First-principles data

rock salt-type GaN:Zn,Ti (16.7% Zn, 16.7% Ti, relative to all cations), no applied stress, one SQS realization with cell contents Ga32Zn8Ti8N48; DFT (PBEsol) (remark: not checked against measurements); a lattice parameter: 4.244 Å
Y5Ge3 in P6_3/mcm; DFT (r2SCAN); unit-cell parameter a: 8.497 Å; length of lattice vector c: 6.443 Å [measured: a = 8.47, c = 6.35 Å (hexagonal)]
(Mg, Nb)-codoped w-GaN with Mg on 8.33% and Nb on 4.17% of cation sites, no applied stress, one SQS realization with cell contents Ga42Mg4Nb2N48; r2SCAN+rVV10 (remark: not checked against measurements); a lattice parameter: 3.204 Å; unit-cell dimension along the c axis: 5.191 Å
polar o-HfO2 (Pca2_1) with a cation sublattice that is 6.25% W and 3.12% vacant, the vacancies compensating the W, no applied stress, one SQS realization with cell contents Hf29W2O64; r2SCAN+rVV10 (remark: not checked against measurements); a lattice parameter: 5.234 Å; lattice parameter b: 4.998 Å; unit-cell dimension along the c axis: 5.031 Å
wurtzite GaN with Gd on 16.7% of the cation sites, (0001) film at +1% biaxial strain, one quasi-random Ga40Gd8N48 cell; DFT (r2SCAN) (remark: not checked against measurements); a lattice parameter: 3.331 Å; unit-cell dimension along the c axis: 5.240 Å
rutile TiO2 supercell (8 formula units) with 1 Bi and 1 Ta substituting for Ti atoms, space group Cm, lowest-energy configuration sampled, fully relaxed at zero pressure, a ≤ b in the parent rutile frame; DFT-LDA (remark: not checked against measurements); unit cell parameter a: 4.686 Å; b: 4.686 Å; length of lattice vector c: 3.024 Å; volume per formula unit: 33.17 Å³; maximum lattice angle deviation from 90°: 2.4 °
CaCu2Ge2 in I4/mmm; DFT (r2SCAN); unit-cell parameter a: 4.117 Å; length of lattice vector c: 10.164 Å [measured: a = 4.14, c = 10.23 Å]
Zn+Mo co-substituted GaN in the zinc blende structure (cation site fractions: Zn 12.5%, Mo 4.17%), no applied stress, one SQS realization with cell contents Ga40Zn6Mo2N48; r2SCAN+rVV10 (remark: not checked against measurements); a lattice parameter: 4.516 Å
Pd5ZnSe in P4/mmm; DFT (r2SCAN); unit-cell parameter a: 3.956 Å; length of lattice vector c: 6.999 Å [measured: a = 3.936, c = 6.913 Å (single crystal, 100 K, single-crystal synchrotron X-ray diffraction)]
GaN:In (33.3 cat%), layered hexagonal structure with the layers fixed flat, no applied stress, one SQS realization with cell contents Ga32In16N48; DFT (r2SCAN) (remark: not checked against measurements); a lattice parameter: 3.438 Å; unit-cell dimension along the c axis: 4.880 Å
rutile TiO2 supercell (8 formula units) with 1 Sr and 2 Ta substituting for Ti atoms, space group Cm, lowest-energy configuration sampled, fully relaxed at zero pressure, a ≤ b in the parent rutile frame; DFT (PBEsol) (remark: not checked against measurements); unit cell parameter a: 4.959 Å; b: 4.959 Å; length of lattice vector c: 3.053 Å; volume per formula unit: 37.16 Å³; maximum lattice angle deviation from 90°: 8.1 °
MgPd5P in P4/mmm; RPBE; unit-cell parameter a: 3.9736 Å; length of lattice vector c: 7.0288 Å
rutile TiO2 with 4 Sc for Ti and 4 Ta for Ti in 8 formula units, lowest arrangement found, stress-free, space group P-421m, the ideal rutile cell's axes a ≤ b; r2SCAN+rVV10 (remark: not checked against measurements); unit cell parameter a: 4.739 Å; b: 4.739 Å; length of lattice vector c: 3.143 Å; volume per formula unit: 35.30 Å³
(Zn, Hf)-codoped w-GaN with Zn on 8.33% and Hf on 8.33% of cation sites, no applied stress, one SQS realization with cell contents Ga40Zn4Hf4N48; DFT (PBEsol) (remark: not checked against measurements); a lattice parameter: 3.224 Å; unit-cell dimension along the c axis: 5.200 Å
Al0.67Sc0.33N:B (16.7 cat%), layered hexagonal structure with the layers fixed flat, on a wurtzite-phase (0001) template at +1% epitaxial strain, single quasirandom Al24Sc16B8N48 supercell; DFT (r2SCAN) (remark: not checked against measurements); a lattice parameter: 3.253 Å; unit-cell dimension along the c axis: 4.722 Å
L21 Au2ScAl; RPBE (remark: the lattice has imaginary phonons at 295 K in one or more functionals); unit-cell parameter a: 6.6541 Å [measured: a = 6.53 Å]
Ba-doped polar orthorhombic ZrO2 (Pca2₁) with Ba on 6.25% of cation sites and charge-compensating vacancies on 3.12% of O sites, (111) thin film under +2% biaxial strain, one quasirandom Zr30Ba2O62 supercell; r2SCAN+rVV10 (remark: not checked against measurements; the polar phase is strongly distorted); a lattice parameter: 5.309 Å; lattice parameter b: 5.106 Å; unit-cell dimension along the c axis: 5.181 Å
Mg+Hf co-substituted GaN in the zinc blende structure (cation site fractions: Mg 4.17%, Hf 4.17%), no applied stress, one SQS realization with cell contents Ga44Mg2Hf2N48; DFT (r2SCAN) (remark: not checked against measurements); a lattice parameter: 4.526 Å
half-Heusler MgAuSn in F-43m; DFT (r2SCAN); unit-cell parameter a: 6.439 Å [measured: a = 6.41 Å (filled zinc blende type)]
rock-salt MgO supercell with 4 of its 16 Mg atoms replaced by Be, P1, one SQS, σij = 0, pseudocubic frame with a ≤ b ≤ c; r2SCAN+rVV10 (remark: not checked against measurements); unit cell parameter a: 4.143 Å; b: 4.151 Å; length of lattice vector c: 4.178 Å; volume per formula unit: 17.94 Å³; maximum lattice angle deviation from 90°: 1.5 °
LaScO3 (perovskite), (001) epilayer with +2% biaxial strain, sp. gr. P21/m, pseudocubic a ≤ b; DFT (PBEsol) (remark: not checked against measurements); unit cell parameter a: 4.108 Å; b: 4.108 Å; length of lattice vector c: 3.970 Å; volume per formula unit: 66.97 Å³; mean interoctahedral B–X–B bond angle: 147.6 °; maximum lattice angle deviation from 90°: 1.4 °
anatase TiO2:In,Mo (2 In and 1 Mo at Ti sites, 8-formula-unit cell), space group P1, fully optimized lattice, most stable atomic arrangement found, axes referred to ideal anatase with a ≤ b; DFT (PBEsol) (remark: not checked against measurements); unit cell parameter a: 3.796 Å; b: 3.803 Å; length of lattice vector c: 10.235 Å; volume per formula unit: 36.92 Å³; maximum lattice angle deviation from 90°: 1.4 °
polar orthorhombic HfO2 (space group Pca2₁), (111) growth plane, -2% biaxial strain; DFT (PBEsol) (remark: not checked against measurements); a lattice parameter: 5.181 Å; lattice parameter b: 4.982 Å; unit-cell dimension along the c axis: 5.010 Å
rutile TiO2, (110) film at +3% biaxial strain, space group Ima2, the ideal rutile cell's axes a ≤ b; DFT-LDA (remark: not checked against measurements); unit cell parameter a: 4.587 Å; b: 4.587 Å; length of lattice vector c: 3.007 Å; volume per formula unit: 31.59 Å³; maximum lattice angle deviation from 90°: 2.6 °